First-principles data

* Pb2MgSSe2 (space group Imm2): DFT (LDA) volume 24.1 Å³/atom
* anatase (TiO2): CHGNet 0.3.0 (machine-learned potential) volume 11.7 Å³/atom; vs measured: volume = 12.01 Å³/atom (diffraction)
* Sc8Si5C (space group I-4): DFT-PBEsol volume 18.0 Å³/atom
* SnZnS2 (space group C2): DFT-PBEsol volume 22.1 Å³/atom
* CsYS2 (space group R3m): OFR2 volume 28.2 Å³/atom
* Sr2Se3 (space group I41md), at 2 GPa: PET-OMat-S (machine-learned potential) volume 27.4 Å³/atom
* CaZn5S4Te2 (space group P3m1): DFT-PBEsol volume 23.4 Å³/atom
* LiGaSe2 (space group I-42d): SevenNet-l3i5+D3(BJ) (machine-learned potential) volume 22.8 Å³/atom; vs measured: LiGaSe2 (Pna21): volume = 22.98 Å³/atom (diffraction)
* RuCoNiAl3 (space group P4mm), -2% biaxial strain in the (001) plane: HSE12 volume 11.7 Å³/atom
* Ti3Pt2Si (space group P4/mmm): TM volume 14.8 Å³/atom
* ZrMoS4 (space group Pm): optB88-vdW volume 20.2 Å³/atom
* Cs2RuCl6 (space group Fm-3m): DFT-PBEsol volume 28.9 Å³/atom